DFT results

clausthalite (lead selenide), -1.2% axial strain in the [111] direction; B3LYP; V/N: 31 Å^3/atom; vs experiment: unstrained PbSe (Fm-3m): volume = 28.67 Å³/atom (298 K, diffraction)
CuAg3 in Pm-3m; r2SCAN meta-GGA (remark: doubtful); Fermi-surface average of vF: 10.41 10⁵ m/s
SrCa2LiN in P4/mmm, fixed SrCa2AgN cell; r2SCAN meta-GGA; room-temperature resistivity: 21 μΩ·cm
CaPdAs2O6 in R3; DFT (PBEsol); calculated density: 4.346 g/cm3; mean nearest-neighbour distance: 1.893 Å; cell parameter a: 5.651 Å; c lattice constant: 16.26 Å
Rb3LuBr6 in R-3; HSE06 hybrid DFT; calculated E_gap: 5.6 eV
GaBiIn2S6 in Cm; rVV10; effective mass of electrons: 0.62 m_0
Hf2AgIn in P4/mmm; HSE06 hybrid DFT; enthalpy of formation: -0.1 eV atom⁻¹
ordered Ge0.5Si0.5C in P-6m2, +0.5% axial strain in the [11-20] direction; LDA (VWN); calculated min. direct gap: 1.633 eV
Pb2CdSn3S6 in C2/m; HSEsol (remark: doubtful); effective mass of electrons: 0.18 m_0
Ti4N3 in Cmmm, -1.5% uniaxial strain along [010]; DFT (PBEsol); N(E) within ~0.2 eV of EF: 0.495 states/eV per atom; strain energy: 2.679 meV atom⁻¹; σ (uniaxial, tension positive): -5.468 GPa
RbLi2SbBr6 in R-3, +1.6% biaxial strain in the (0001) plane; MS2; strain energy: 1.723 meV atom⁻¹; average in-plane normal stress (+ tensile, − compressive): 0.508 GPa
InGaBP3 in P3m1, -1% equibiaxial strain in (0001); r2SCAN meta-GGA; V/N: 19 Å^3/atom
Y2IrSi in Amm2, +1% axial strain in the [001] direction; HSE06 hybrid DFT (remark: without LO-TO splitting); highest optical phonon frequency at Γ: 335 1/cm
FeSi-type ruthenium monosilicide, -1.5% axial strain in the [001] direction; HISS; calculated min. direct gap: 1.191 eV; strain energy: 2.460 meV atom⁻¹; σ (uniaxial, tension positive): -4.288 GPa; vs experiment: unstrained RuSi (P213): band gap = 0.31 eV (activated resistivity)
Ti6PtIn in Pm-3; DFT (PBEsol); minimum optical phonon frequency ω_min at the Γ point (imaginary modes negative): 107.2 1/cm; electron-phonon coupling constant λ: 0.550; mean free path of electrons at 300 K: 2.228 nm
TiClI3 in P63mc; rVV10 (remark: without LO-TO splitting); highest optical phonon frequency at Γ: 437 1/cm
ordered Sn0.1Ge0.3Si0.6 in R3m; r²SCAN0; calculated min. direct gap: 1.690 eV
TaNi5 in Cmmm; HSE12s (remark: without LO-TO splitting); highest optical phonon frequency at Γ: 266 1/cm
Sb3O4Br in P4/mmm; PBEsol+D3; bulk modulus: 84 GPa
InGaAl2Sb2As2 in Cm, +3.6% axial strain in the [010] direction; PET-MAD-S 1.6 (machine-learned potential) (remark: without LO-TO splitting); highest optical phonon frequency at Γ: 335 1/cm
PoAlGaTe4 in I-4; r2SCAN meta-GGA; calculated density: 5.731 g/cm3; mean nearest-neighbour distance: 2.715 Å; cell parameter a: 8.272 Å; c lattice constant: 6.912 Å; average distance from the Te site to its 2 nearest neighbors: 2.650 Å
ordered Al0.75Ga0.25Te in Pm-3m; DFT-LDA; bulk modulus: 61 GPa
BeZn2CdTe4 in P-42m; GW (G₀W₀@r²SCAN); calculated min. direct gap: 2.524 eV
KCaAs in P4/nmm; SevenNet-l3i5 (machine-learned potential); VRH shear modulus G: 9.64 GPa; isotropic Young's modulus in the Voigt–Reuss–Hill (VRH) scheme: 24.92 GPa; second-order elastic constant C11: 35.86 GPa; second-order elastic constant C12: 8.89 GPa; second-order elastic constant C13: 14.20 GPa; second-order elastic constant C33: 34.24 GPa
ordered AlP0.6As0.4 in Imm2, under an applied pressure of 2 GPa; HSE06 hybrid DFT; V/N: 21 Å^3/atom
Pb3SnSe3Te in R3m, -2% biaxial strain in the (0001) plane; r2SCAN meta-GGA; minimum optical phonon frequency ω_min at the Γ point (imaginary modes negative): 33.50 1/cm
Na2YScSe4 in P2/m; DFT-LDA; mh* (harmonic average over directions): 0.369 m_0
chalcopyrite copper gallium diselenide, -0.5% equibiaxial strain in (100); r2SCAN meta-GGA; calculated E_gap: 0.6 eV; vs experiment: unstrained CuGaSe2 (chalcopyrite, I-42d): band gap = 1.68 eV
MgZr2Ge in P4/mmm; HSE06 hybrid DFT; enthalpy of formation: -0.3 eV atom⁻¹
PdSnSb in F-43m; r2SCAN meta-GGA; N(E) within ~0.2 eV of EF: 0.546 states/eV per atom; Fermi-surface average of vF: 7.803 10⁵ m/s
Sr2CuIn3 in Cm; r2SCAN meta-GGA; average distance from the Cu site to its 4 nearest neighbors: 2.788 Å
FeC2N2S2 in P-1; vdW-DF-C09; largest single-site spin moment (m_max): 1.857 μB; vs experiment: FeC2N2S2 (C2/m): ordered moment = 4.95 μB (for Fe, 10 K, neutron powder diffraction)